First-principles data

Formula & Symmetry & Method & Remark & Result & expt. \\
\hline
CoNi4Al5 & P4/mmm & DFT (r2SCAN) & metallic, and in good metals electrons carry most of the heat & carrier thermal conductivity at 300 K according to the Wiedemann–Franz law 95 W/mK; Pugh's ratio B/G 1.91; compressional wave velocity 7.04 km s⁻¹; speed of sound (transverse waves) 3.91 km s⁻¹; Debye-averaged speed of sound 4.35 km s⁻¹; Debye temperature (Θ_D) 571 K; κ_ph,min 1.6 W/mK & - \\
MnPd2Pt5 & I4/mmm & DFT (r2SCAN) & metallic, and in good metals electrons carry most of the heat & carrier thermal conductivity LσT at 300 K calculated with PBEsol 67 W/mK; Pugh's ratio B/G 2.94; compressional wave velocity 4.36 km s⁻¹; speed of sound (transverse waves) 2.11 km s⁻¹; Debye-averaged speed of sound 2.37 km s⁻¹; Debye temperature (Θ_D) 286 K; κ_ph,min 0.78 W/mK & - \\
CrB4 & Pnnm & DFT (r2SCAN) & metallic, and in good metals electrons carry most of the heat & carrier thermal conductivity at 300 K according to the Wiedemann–Franz law 47 W/mK; Pugh's ratio B/G 1.01; compressional wave velocity 12.3 km s⁻¹; speed of sound (transverse waves) 8.04 km s⁻¹; Debye-averaged speed of sound 8.81 km s⁻¹; Debye temperature (Θ_D) 1353 K; κ_ph,min 4.2 W/mK & - \\
Cu1 Pd1 Sr2 & P21/m, no. 11 & DFT (r2SCAN) & metallic, and in good metals electrons carry most of the heat & carrier thermal conductivity at 300 K according to the Wiedemann–Franz law 55 W/mK; Pugh's ratio B/G 1.86; compressional wave velocity 3.42 km s⁻¹; speed of sound (transverse waves) 1.91 km s⁻¹; Debye-averaged speed of sound 2.13 km s⁻¹; Debye temperature (Θ_D) 209 K; κ_ph,min 0.44 W/mK & - \\
P1 Pt1 Y1 & P-6m2, no. 187 & DFT (r2SCAN) & metallic, and in good metals electrons carry most of the heat & carrier thermal conductivity at 300 K according to the Wiedemann–Franz law 26 W/mK; Pugh's ratio B/G 2.56; compressional wave velocity 4.77 km s⁻¹; speed of sound (transverse waves) 2.42 km s⁻¹; Debye-averaged speed of sound 2.71 km s⁻¹; Debye temperature (Θ_D) 302 K; κ_ph,min 0.75 W/mK & - \\
Zr2CO & R-3m & DFT (r2SCAN) & metallic, and in good metals electrons carry most of the heat & carrier thermal conductivity at 300 K according to the Wiedemann–Franz law 43 W/mK; Pugh's ratio B/G 1.73; compressional wave velocity 7.33 km s⁻¹; speed of sound (transverse waves) 4.19 km s⁻¹; Debye-averaged speed of sound 4.65 km s⁻¹; Debye temperature (Θ_D) 594 K; κ_ph,min 1.6 W/mK & - \\
MgZrTi2 & P4mm & DFT (r2SCAN) & metallic, and in good metals electrons carry most of the heat & carrier thermal conductivity at 300 K according to the Wiedemann–Franz law 11 W/mK; Pugh's ratio B/G 1.83; compressional wave velocity 5.58 km s⁻¹; speed of sound (transverse waves) 3.13 km s⁻¹; Debye-averaged speed of sound 3.49 km s⁻¹; Debye temperature (Θ_D) 383 K; κ_ph,min 0.89 W/mK & - \\
Al1 O1 Sc3 & Cmmm, no. 65 & DFT (r2SCAN) & metallic, and in good metals electrons carry most of the heat & carrier thermal conductivity at 300 K according to the Wiedemann–Franz law 17 W/mK; Pugh's ratio B/G 1.48; compressional wave velocity 7.43 km s⁻¹; speed of sound (transverse waves) 4.43 km s⁻¹; Debye-averaged speed of sound 4.90 km s⁻¹; Debye temperature (Θ_D) 568 K; κ_ph,min 1.4 W/mK & - \\
N2 Sc1 Zr1 & R-3m, no. 166 & DFT (r2SCAN) & metallic, and in good metals electrons carry most of the heat & carrier thermal conductivity at 300 K according to the Wiedemann–Franz law 54 W/mK; Pugh's ratio B/G 1.36; compressional wave velocity 8.97 km s⁻¹; speed of sound (transverse waves) 5.47 km s⁻¹; Debye-averaged speed of sound 6.04 km s⁻¹; Debye temperature (Θ_D) 792 K; κ_ph,min 2.1 W/mK & - \\
Ir1 Mo1 Ta1 Ti1 & F-43m, no. 216 & DFT (r2SCAN) & metallic, and in good metals electrons carry most of the heat & carrier thermal conductivity at 300 K according to the Wiedemann–Franz law 66 W/mK; Pugh's ratio B/G 2.03; compressional wave velocity 5.50 km s⁻¹; speed of sound (transverse waves) 3.00 km s⁻¹; Debye-averaged speed of sound 3.34 km s⁻¹; Debye temperature (Θ_D) 398 K; κ_ph,min 1.0 W/mK & - \\
Sc4NiCu3 & P4/mmm & DFT (r2SCAN) & metallic, and in good metals electrons carry most of the heat & carrier thermal conductivity at 300 K according to the Wiedemann–Franz law 34 W/mK; Pugh's ratio B/G 2.32; compressional wave velocity 5.44 km s⁻¹; speed of sound (transverse waves) 2.85 km s⁻¹; Debye-averaged speed of sound 3.18 km s⁻¹; Debye temperature (Θ_D) 372 K; κ_ph,min 0.95 W/mK & - \\
Co3 Ir1 & Pmm2, no. 25 & DFT (r2SCAN) & metallic, and in good metals electrons carry most of the heat & carrier thermal conductivity LσT at 300 K calculated with PBEsol 43 W/mK; Pugh's ratio B/G 2.43; compressional wave velocity 5.22 km s⁻¹; speed of sound (transverse waves) 2.69 km s⁻¹; Debye-averaged speed of sound 3.01 km s⁻¹; Debye temperature (Θ_D) 394 K; κ_ph,min 1.1 W/mK & - \\
Y2GaSi2 & Immm & DFT (r2SCAN) & metallic, and in good metals electrons carry most of the heat & carrier thermal conductivity at 300 K according to the Wiedemann–Franz law 27 W/mK; Pugh's ratio B/G 1.60; compressional wave velocity 5.63 km s⁻¹; speed of sound (transverse waves) 3.29 km s⁻¹; Debye-averaged speed of sound 3.65 km s⁻¹; Debye temperature (Θ_D) 397 K; κ_ph,min 0.91 W/mK & - \\
Al1 Ti2 Zn1 & P4/mmm, no. 123 & DFT (r2SCAN) & metallic, and in good metals electrons carry most of the heat & carrier thermal conductivity at 300 K according to the Wiedemann–Franz law 27 W/mK; Pugh's ratio B/G 1.52; compressional wave velocity 6.57 km s⁻¹; speed of sound (transverse waves) 3.89 km s⁻¹; Debye-averaged speed of sound 4.31 km s⁻¹; Debye temperature (Θ_D) 511 K; κ_ph,min 1.3 W/mK & - \\
Ga1 La1 N1 Pd1 & P4/nmm, no. 129 & DFT (r2SCAN) & metallic, and in good metals electrons carry most of the heat & carrier thermal conductivity at 300 K according to the Wiedemann–Franz law 25 W/mK; Pugh's ratio B/G 2.40; compressional wave velocity 4.95 km s⁻¹; speed of sound (transverse waves) 2.56 km s⁻¹; Debye-averaged speed of sound 2.86 km s⁻¹; Debye temperature (Θ_D) 328 K; κ_ph,min 0.83 W/mK & - \\
SrMgAg5 & I-4m2 & DFT (r2SCAN) & metallic, and in good metals electrons carry most of the heat & carrier thermal conductivity at 300 K according to the Wiedemann–Franz law 72 W/mK; Pugh's ratio B/G 2.94; compressional wave velocity 3.58 km s⁻¹; speed of sound (transverse waves) 1.73 km s⁻¹; Debye-averaged speed of sound 1.95 km s⁻¹; Debye temperature (Θ_D) 211 K; κ_ph,min 0.52 W/mK & - \\
Ga1 Ni1 Zn1 & P42/mmc, no. 131 & DFT (r2SCAN) & metallic, and in good metals electrons carry most of the heat & carrier thermal conductivity at 300 K according to the Wiedemann–Franz law 100 W/mK; Pugh's ratio B/G 2.09; compressional wave velocity 5.18 km s⁻¹; speed of sound (transverse waves) 2.80 km s⁻¹; Debye-averaged speed of sound 3.13 km s⁻¹; Debye temperature (Θ_D) 380 K; κ_ph,min 1.0 W/mK & - \\
Ta5Al3C & P63/mcm & DFT (r2SCAN) & metallic, and in good metals electrons carry most of the heat & carrier thermal conductivity at 300 K according to the Wiedemann–Franz law 16 W/mK; Pugh's ratio B/G 1.51; compressional wave velocity 5.59 km s⁻¹; speed of sound (transverse waves) 3.32 km s⁻¹; Debye-averaged speed of sound 3.67 km s⁻¹; Debye temperature (Θ_D) 440 K; κ_ph,min 1.1 W/mK & - \\
Au1 Cu1 Pd2 & P4/mmm, no. 123 & DFT (r2SCAN) & metallic, and in good metals electrons carry most of the heat & carrier thermal conductivity at 300 K according to the Wiedemann–Franz law 240 W/mK; Pugh's ratio B/G 3.62; compressional wave velocity 4.19 km s⁻¹; speed of sound (transverse waves) 1.88 km s⁻¹; Debye-averaged speed of sound 2.12 km s⁻¹; Debye temperature (Θ_D) 257 K; κ_ph,min 0.73 W/mK & - \\
Cu2 S1 Te1 & P-4m2, no. 115 & DFT (r2SCAN) & metallic, and in good metals electrons carry most of the heat & carrier thermal conductivity at 300 K according to the Wiedemann–Franz law 34 W/mK; Pugh's ratio B/G 3.95; compressional wave velocity 4.21 km s⁻¹; speed of sound (transverse waves) 1.83 km s⁻¹; Debye-averaged speed of sound 2.07 km s⁻¹; Debye temperature (Θ_D) 224 K; κ_ph,min 0.58 W/mK & - \\
BaAuGe3 & I4mm & DFT (r2SCAN) & metallic, and in good metals electrons carry most of the heat & carrier thermal conductivity at 300 K according to the Wiedemann–Franz law 35 W/mK; Pugh's ratio B/G 1.76; compressional wave velocity 3.88 km s⁻¹; speed of sound (transverse waves) 2.21 km s⁻¹; Debye-averaged speed of sound 2.45 km s⁻¹; Debye temperature (Θ_D) 258 K; κ_ph,min 0.57 W/mK & - \\
SrMgPdZn & R3m & DFT (r2SCAN) & metallic, and in good metals electrons carry most of the heat & carrier thermal conductivity at 300 K according to the Wiedemann–Franz law 45 W/mK; Pugh's ratio B/G 2.46; compressional wave velocity 3.74 km s⁻¹; speed of sound (transverse waves) 1.92 km s⁻¹; Debye-averaged speed of sound 2.15 km s⁻¹; Debye temperature (Θ_D) 221 K; κ_ph,min 0.50 W/mK & - \\
C2 Co1 Sm1 & Amm2, no. 38 & DFT (r2SCAN) & metallic, and in good metals electrons carry most of the heat & carrier thermal conductivity at 300 K according to the Wiedemann–Franz law 12 W/mK; Pugh's ratio B/G 1.78; compressional wave velocity 6.27 km s⁻¹; speed of sound (transverse waves) 3.55 km s⁻¹; Debye-averaged speed of sound 3.95 km s⁻¹; Debye temperature (Θ_D) 506 K; κ_ph,min 1.4 W/mK & - \\
As1 C2 S1 Zr4 & P-6m2, no. 187 & DFT (r2SCAN) & metallic, and in good metals electrons carry most of the heat & carrier thermal conductivity at 300 K according to the Wiedemann–Franz law 23 W/mK; Pugh's ratio B/G 1.51; compressional wave velocity 7.07 km s⁻¹; speed of sound (transverse waves) 4.19 km s⁻¹; Debye-averaged speed of sound 4.64 km s⁻¹; Debye temperature (Θ_D) 549 K; κ_ph,min 1.4 W/mK & - \\
Au3 Ni1 & P4/mmm, no. 123 & DFT (r2SCAN) & metallic, and in good metals electrons carry most of the heat & carrier thermal conductivity at 300 K according to the Wiedemann–Franz law 210 W/mK; Pugh's ratio B/G 4.92; compressional wave velocity 3.46 km s⁻¹; speed of sound (transverse waves) 1.39 km s⁻¹; Debye-averaged speed of sound 1.57 km s⁻¹; Debye temperature (Θ_D) 187 K; κ_ph,min 0.55 W/mK & - \\
Mo5 Nb2 Ti1 & I4/mmm, no. 139 & DFT (r2SCAN) & metallic, and in good metals electrons carry most of the heat & carrier thermal conductivity at 300 K according to the Wiedemann–Franz law 110 W/mK; Pugh's ratio B/G 3.08; compressional wave velocity 5.97 km s⁻¹; speed of sound (transverse waves) 2.84 km s⁻¹; Debye-averaged speed of sound 3.20 km s⁻¹; Debye temperature (Θ_D) 377 K; κ_ph,min 1.0 W/mK & - \\
In3SbTe2 & P-3m1 & r2SCAN+rVV10 & metallic, and in good metals electrons carry most of the heat & Wiedemann–Franz estimate of the electron thermal conductivity in r2SCAN at 300 K 42 W/mK; Pugh's ratio B/G 2.01; compressional wave velocity 3.60 km s⁻¹; speed of sound (transverse waves) 1.97 km s⁻¹; Debye-averaged speed of sound 2.20 km s⁻¹; Debye temperature (Θ_D) 213 K; κ_ph,min 0.45 W/mK & - \\
Pt & I4/mmm & DFT (r2SCAN) & metallic, and in good metals electrons carry most of the heat & carrier thermal conductivity at 300 K according to the Wiedemann–Franz law 150 W/mK; Pugh's ratio B/G 3.77; compressional wave velocity 4.14 km s⁻¹; speed of sound (transverse waves) 1.84 km s⁻¹; Debye-averaged speed of sound 2.07 km s⁻¹; Debye temperature (Θ_D) 247 K; κ_ph,min 0.70 W/mK & Pt (Fm-3m): transverse speed of sound 1.7 km/s, mean speed of sound 1.933 km/s (Debye average of CRC Handbook measured speeds); Pt (fcc, Fm-3m): longitudinal speed of sound 4075 m/s; Pt (phase not stated): Debye temperature 240 K (low temperature limit) \\
C4 Nb1 Ti4 & I4/m, no. 87 & DFT (r2SCAN) & metallic, and in good metals electrons carry most of the heat & carrier thermal conductivity at 300 K according to the Wiedemann–Franz law 23 W/mK; Pugh's ratio B/G 1.40; compressional wave velocity 9.01 km s⁻¹; speed of sound (transverse waves) 5.45 km s⁻¹; Debye-averaged speed of sound 6.03 km s⁻¹; Debye temperature (Θ_D) 795 K; κ_ph,min 2.2 W/mK & - \\
ZrIr2Cu & P4/mmm & DFT (r2SCAN) & metallic, and in good metals electrons carry most of the heat & carrier thermal conductivity at 300 K according to the Wiedemann–Franz law 32 W/mK; Pugh's ratio B/G 2.28; compressional wave velocity 4.99 km s⁻¹; speed of sound (transverse waves) 2.63 km s⁻¹; Debye-averaged speed of sound 2.94 km s⁻¹; Debye temperature (Θ_D) 354 K; κ_ph,min 0.94 W/mK & - \\
Y3ScAg2 & P4/mmm & DFT (r2SCAN) & metallic, and in good metals electrons carry most of the heat & carrier thermal conductivity at 300 K according to the Wiedemann–Franz law 13 W/mK; Pugh's ratio B/G 1.92; compressional wave velocity 4.26 km s⁻¹; speed of sound (transverse waves) 2.36 km s⁻¹; Debye-averaged speed of sound 2.63 km s⁻¹; Debye temperature (Θ_D) 264 K; κ_ph,min 0.57 W/mK & - \\
Cu1 Ni1 Te1 & F-43m, no. 216 & DFT (r2SCAN) & metallic, and in good metals electrons carry most of the heat & carrier thermal conductivity at 300 K according to the Wiedemann–Franz law 42 W/mK; Pugh's ratio B/G 5.10; compressional wave velocity 4.14 km s⁻¹; speed of sound (transverse waves) 1.63 km s⁻¹; Debye-averaged speed of sound 1.85 km s⁻¹; Debye temperature (Θ_D) 216 K; κ_ph,min 0.64 W/mK & - \\